| compound | space group | method | volume per atom [Å^3/atom] | lab value |
|---|---|---|---|---|
| trigonal magnesium tantalum niobium oxide Mg4TaNbO9 | P3c1 | MACE-MPA-0 (machine-learned potential) | 11 | - |
| Ga6PAs5 | Cm | r2SCAN | 22 | - |
| tetragonal La-Cu-Zn-Sn compound La2Cu3ZnSn4 | P-4m2 | r2SCAN | 22 | - |
| orthorhombic scandium zinc germanide Sc2Zn3Ge | Fmmm | HSE06 | 17 | - |
| NiPtS2 | I4122 | PBEsol | 17 | - |
| alpha-SnO | P4/nmm | r2SCAN+D3(BJ) | 17 | volume = 17.48 Å³/atom (diffraction) |
| AlCrMgO4 spinel | Imma | HSE06 | 10 | - |
| tetragonal Nb2Ti2Pb3BaO12 | I4mm | r2SCAN | 13 | - |
| monoclinic Y-Co-Ni-Sn compound Y2CoNiSn | Pm | PET-OMat-S (machine-learned potential) | 20 | - |
| tetragonal Fe-Ni compound FeNi5 | P4/mmm | MACE-MPA-0 (machine-learned potential) | 11 | - |
| tetragonal Ti-Co-Bi compound Ti4CoBi2 | I4/mcm | PET-OMat-S (machine-learned potential) | 20 | - |
| monoclinic Bi3SbS8 | Cm | rev-vdW-DF2 | 24 | - |
| cubic zinc lead selenide ZnPb3Se4 | Pm-3m | r2SCAN+SOC | 27 | - |
| monoclinic Co-Ni-Al compound Co5NiAl6 | P2/m | PET-OMAD-S (machine-learned potential) | 11 | - |
| wurtzite SiGe | P63mc | LDA | 21 | - |
| Ca2Hf3ZrIr4 | C222 | PBEsol | 22 | - |
| Au8Ag | I4/mmm | r2SCAN | 17 | - |
| In4PAs2Sb | I-42m | SevenNet-l3i5 (machine-learned potential) | 30 | - |
| HfTa2NbN4 | P3m1 | r2SCAN | 11 | - |
| triclinic ZnCu2GeS2Se2 | P1 | PET-OMAD-S (machine-learned potential) | 20 | - |
| Mg8N4H3F | R-3m | PBEsol | 11 | - |
| tetragonal Na2RaSiS4 | I-42m | PET-MAD-S 1.6 (machine-learned potential) | 26 | - |
| hexagonal Sr-La-Cu-Ag compound SrLa2Cu3Ag3 | P-62m | r2SCAN | 23 | - |
| orthorhombic cesium potassium silver antimonide CsKAgSb | Ama2 | PBEsol | 37 | - |